orthorhombic iridium monosilicide, at 5 GPa
functional: MACE-MPA-0 (machine-learned potential)
volume per atom: 14.0 Å3/atom
expt.: IrSi (Pnma) at ambient pressure: volume = 13.99 Å³/atom (diffraction)

monoclinic O$_4$SiSn [Pc, #7]
functional: DFT-LDA
static dielectric constant: 7.5

rhombohedral MgO$_2$Zn [R-3m, #166], +1% uniaxial strain along [11-20]
functional: rigid-ion Morse (force field)
elastic strain energy: 0.767 meV per atom
σ$_{uniaxial}$ (tensile > 0): 2.609 GPa

wurtzite carborundum, -1.2% biaxial strain in the (10-10) plane
functional: PET-MAD-S 1.6 (machine-learned potential)
elastic strain energy: 4.951 meV per atom
mean in-plane stress (negative in compression): -6.410 GPa

CsF, sheet
functional: GGA-PBEsol
E$_{vac}$ − E$_{CBM}$: 0.70 eV

rhombohedral P$_2$Pd$_2$SrZr [R3m, #160]
functional: vdW-DF
remark: doubtful: it includes the strain energy of another functional's geometry
ΔE$_f$: -0.77 eV per atom

orthorhombic Ba$_2$Cr$_2$O$_5$ [Pbam, #55]
functional: r²SCAN
total magnetic moment per atom: 0.00 μ_B/atom

monoclinic S$_3$SeW$_2$ [Cm, #8]
functional: GFN1-xTB (tight binding)
computed bandgap: 1.60 eV

LiVS2 [C2/m]
functional: PET-OMat-S (machine-learned potential)
ΔE$_f$: -1.07 eV per atom

monoclinic Ga$_3$LuO$_6$ [Cm, #8], -1.2% biaxial strain in the (010) plane
functional: PBE+D3(BJ)
direction-averaged hole mass m$_h$ (harmonic mean): 0.963 m₀

CuAu-ordered GaInSb$_2$, -1% uniaxial strain along [110]
functional: GGA-PBEsol
unit cell dimension a: 4.455 Å
lattice parameter c: 6.343 Å
ρ$_{calc}$: 5.648 g/cc
⟨d$_{NN}$⟩: 2.704 Å
shortest Sb–neighbor distance in the first coordination shell: 2.672 Å
maximum first-shell Sb–neighbour separation r$_{max}$: 2.799 Å

CrSb2 [Pnn2], -1.2% uniaxial strain along [010]
functional: GGA-PBE
average DOS within approximately ±0.4 eV of the Fermi level: 0.296 states/eV per atom
largest on-site spin moment: 3.098 Bohr magnetons
expt.: unstrained CrSb2 (phase not stated): ordered moment = 1.94 μB (for Cr, 4 K, neutron diffraction)

monoclinic GeN$_4$Si$_2$ [Cc, #9]
functional: GGA-PBE
ΔE$_f$: -0.61 eV per atom

TaNbP2 [Pmm2]
functional: GGA-PBE
volume per atom: 16.0 Å3/atom

MgCd2SSe2 [Imm2]
functional: DFT-LDA
average electron effective mass: 0.11 m₀

rhombohedral InF$_3$ (indium trifluoride) [R-3c, #167], at 15 GPa
functional: AM05
volume per atom: 11.8 Å3/atom
expt.: InF3 (R-3c) at ambient pressure: volume = 15.19 Å³/atom (diffraction)

CsCl-type PtZr
functional: PET-OMat-S (machine-learned potential)
ΔE$_f$: -0.94 eV per atom
expt.: PtZr (Cmcm): formation enthalpy = -190 kJ/mol, or -0.99 eV/atom

L10 NiPt [P4/mmm, #123], at 8 GPa
functional: GGA-PBEsol
remark: without LO-TO splitting
highest-frequency Γ mode without LO–TO splitting: 277 cm^-1

cubic Co$_{16}$Ge$_7$V$_6$ [Fm-3m, #225]
functional: GGA-PBE
largest on-site spin moment: 0.000 Bohr magnetons

CoPt [Pm-3m]
functional: PW91
total magnetic moment per atom: 1.15 μ_B/atom
expt.: CoPt (tetragonal, P4/mmm): saturation moment per atom = 1.18 μB (low temperature)

rhombohedral C$_3$Ge$_2$ [R3m, #160], at 6 GPa
functional: GFN1-xTB (tight binding)
average DOS within approximately ±0.2 eV of the Fermi level: 0.176 states/eV per atom

orthorhombic Al$_2$CoLa [Cmmm, #65], +3% biaxial strain in the (001) plane, other dimensions held
functional: GGA-PBEsol
average DOS within approximately ±0.2 eV of the Fermi level: 1.010 states/eV per atom
elastic strain energy: 21.90 meV per atom
mean in-plane stress (negative in compression): 5.356 GPa

rhombohedral BaO$_2$Sr [R-3m, #166], R-3m order
functional: rigid-ion Morse (force field)
volume per atom: 18.8 Å3/atom

tetragonal Al$_2$LaLuO$_6$ [P4/mmm, #123]
functional: GGA-PBE
average electron effective mass: 0.53 m₀